- Mo2C (Pnnm, orthorhombic): r2SCAN meta-GGA shear modulus 158 GPa, elastic modulus 404 GPa, lateral contraction ratio ν 0.28, ρ 9.11 g/cc, bulk modulus under hydrostatic loading 307 GPa, universal anisotropic index 0.12 [expt.: Mo2C (Pbcn): shear modulus 139 GPa (ultrasonic pulse-echo), Poisson's ratio 0.264 (ultrasonic pulse-echo); Mo2C (hexagonal (L'3), P63/mmc): density 9.2 g/cm³ (X-ray density); Mo2C (phase not stated): bulk modulus 307 GPa; Mo2C (β, hcp, P63/mmc): Young's modulus 533 GPa]
- TiPtCuIn (F-43m, cubic): r2SCAN meta-GGA shear modulus 30.9 GPa, elastic modulus 87.3 GPa, lateral contraction ratio ν 0.41, ρ 11.1 g/cc, bulk modulus under hydrostatic loading 163 GPa, universal anisotropic index 16
- Rb2CdP2Se6 (P21/c, monoclinic): r2SCAN+rVV10 shear modulus 9.8 GPa, elastic modulus 25.4 GPa, lateral contraction ratio ν 0.29, ρ 4.26 g/cc, bulk modulus under hydrostatic loading 19.3 GPa, universal anisotropic index 1.9 [expt.: density 4.18 g/cm³ (monoclinic, calculated from X-ray cell)]
- TbCoO3 (Pnma): r2SCAN+U shear modulus 110 GPa, elastic modulus 282 GPa, lateral contraction ratio ν 0.29, ρ 8.57 g/cc, bulk modulus under hydrostatic loading 220 GPa, universal anisotropic index 0.40
- Ba2SrAl2P4 (C2/m, monoclinic): r2SCAN+rVV10 shear modulus 28.5 GPa, elastic modulus 71.2 GPa, lateral contraction ratio ν 0.25, ρ 3.84 g/cc, bulk modulus under hydrostatic loading 45.8 GPa, universal anisotropic index 0.62
- LaMg2Cu9 (P63/mmc, hexagonal): r2SCAN meta-GGA shear modulus 44.4 GPa, elastic modulus 117 GPa, lateral contraction ratio ν 0.32, ρ 7.14 g/cc, bulk modulus under hydrostatic loading 106 GPa, universal anisotropic index 0.01
- Zr4N5 (C2/m, monoclinic): r2SCAN meta-GGA shear modulus 124 GPa, elastic modulus 312 GPa, lateral contraction ratio ν 0.26, ρ 6.07 g/cc, bulk modulus under hydrostatic loading 217 GPa, universal anisotropic index 0.16
- C15H10AgN5O4 (P21, monoclinic): r2SCAN+rVV10 shear modulus 5.2 GPa, elastic modulus 14.2 GPa, lateral contraction ratio ν 0.36, ρ 1.97 g/cc, bulk modulus under hydrostatic loading 16.0 GPa, universal anisotropic index 1.5